Calculated properties

crystal	symmetry	method	remark	result	measured
LaTi$_{2}$Al$_{20}$	Fd$\bar{3}$m, cubic	HSE06	-	lattice constant a 14.688 Å	a = 14.771 Å (298 K, diffraction)
YCu$_{2}$	Imma, orthorhombic	PBE	-	lattice constant a 4.282 Å; lattice constant b 6.875 Å; unit cell dimension c 7.369 Å	a = 4.308, b = 6.891, c = 7.303 Å (diffraction, on the paper's own axes)
AuCu3-type UAl$_{3}$	-	r²SCAN	-	lattice constant a 4.282 Å	a = 4.254 Å
orthorhombic CaSiN$_{2}$	-	revPBE+D3	-	lattice constant a 5.070 Å; lattice constant b 10.105 Å; unit cell dimension c 14.820 Å	a = 5.123, b = 10.207, c = 14.823 Å (150 K, diffraction, on the paper's own axes)
Ruddlesden-Popper Sr2TiO4	I4/mmm	RPBE	-	lattice constant a 3.961 Å; unit cell dimension c 12.774 Å	a = 3.89, c = 12.7 Å (Ruddlesden-Popper)
c-Zr3N4	I-43d	revTPSS	-	lattice constant a 6.747 Å	a = 6.74 Å (powder)
magnesite (MgCO$_{3}$)	R$\bar{3}$c, rhombohedral	vdW-DF2	-	lattice constant a 4.714 Å; unit cell dimension c 15.276 Å	a = 4.633, c = 15.016 Å (magnesite)
ZrAu$_{2}$	I4/mmm, tetragonal	HSE06	-	lattice constant a 3.555 Å; unit cell dimension c 8.846 Å	a = 3.53 Å (MoSi2 type)
zinc-blende BSb	-	rev-vdW-DF2	-	lattice constant a 5.258 Å	-
MnGeP$_{2}$	I$\bar{4}$2d, tetragonal	optB86b-vdW	-	lattice constant a 5.515 Å; unit cell dimension c 10.498 Å	-
LuAg$_{2}$	I4/mmm, tetragonal	vdW-DF-cx	-	lattice constant a 3.606 Å; unit cell dimension c 9.037 Å	a = 3.628, c = 9.113 Å (MoSi2 type)
Hf$_{2}$SnC MAX phase	-	vdW-DF2	-	lattice constant a 3.426 Å; unit cell dimension c 14.660 Å	a = 3.32, c = 14.388 Å
cerussite (PbCO$_{3}$)	Pnma, orthorhombic	r2SCAN+D4	-	lattice constant a 6.042 Å; lattice constant b 5.181 Å; unit cell dimension c 8.519 Å	a = 5.182, b = 8.495, c = 6.144 Å (aragonite type, single crystal, 300 K, Pmcn setting, single-crystal XRD, on the paper's own axes)
monoclinic ThC$_{2}$	-	HSE06	-	lattice constant a 6.684 Å; lattice constant b 4.231 Å; unit cell dimension c 6.733 Å; lattice parameter β 103.29 deg	a = 6.691, b = 4.231, c = 6.744 Å (monoclinic C2/c, powder, on the paper's own axes)
fluorite CdF$_{2}$	-	PBE+D3	-	lattice constant a 5.445 Å	a = 5.4 Å (fluorite, 298 K)
EuGe2-type SrGe$_{2}$	-	rVV10	-	lattice constant a 4.206 Å; unit cell dimension c 5.180 Å	a = 4.104, c = 5.165 Å (diffraction)
CaC$_{2}$	I4/mmm, tetragonal	r²SCAN	-	lattice constant a 3.886 Å; unit cell dimension c 6.398 Å	a = 3.87, c = 6.37 Å (C11, CaC2 type, form stable below 480 C)
V$_{5}$Ge$_{3}$	I4/mcm, tetragonal	HSE06+D3	-	lattice constant a 9.492 Å; unit cell dimension c 4.735 Å	a = 9.566, c = 4.841 Å (polycrystal, powder X-ray diffraction)
Rh$_{2}$Si	Pnma, orthorhombic	revPBE+D3	-	lattice constant a 5.322 Å; lattice constant b 3.904 Å; unit cell dimension c 7.362 Å	a = 5.41, b = 3.93, c = 7.38 Å (X-ray diffraction, on the paper's own axes)
B2 RhAl	Pm$\bar{3}$m, cubic	PBE+D3	-	lattice constant a 2.968 Å	a = 2.99 Å (CsCl type)
BeTe	F$\bar{4}$3m, cubic	r2SCAN-L	-	lattice constant a 5.656 Å	a = 5.626 Å (sphalerite, 298 K)
PdCrO2	R-3m	PBE+D3	-	lattice constant a 2.891 Å; unit cell dimension c 18.309 Å	a = 2.923, c = 18.093 Å (delafossite, 300 K, hexagonal setting, synchrotron X-ray powder diffraction)
Na$_{2}$CdSnS$_{4}$	C2, monoclinic	revPBE+D3	it relaxed far from the starting structure	lattice constant a 8.081 Å; lattice constant b 7.965 Å; unit cell dimension c 6.697 Å; lattice parameter β 127.62 deg	-
Cs$_{2}$HgSn$_{3}$Se$_{8}$	P2$_{1}$2$_{1}$2$_{1}$, orthorhombic	optB88-vdW	-	lattice constant a 8.020 Å; lattice constant b 12.668 Å; unit cell dimension c 18.702 Å	a = 7.92, b = 12.666, c = 18.538 Å (293 K, diffraction, on the paper's own axes)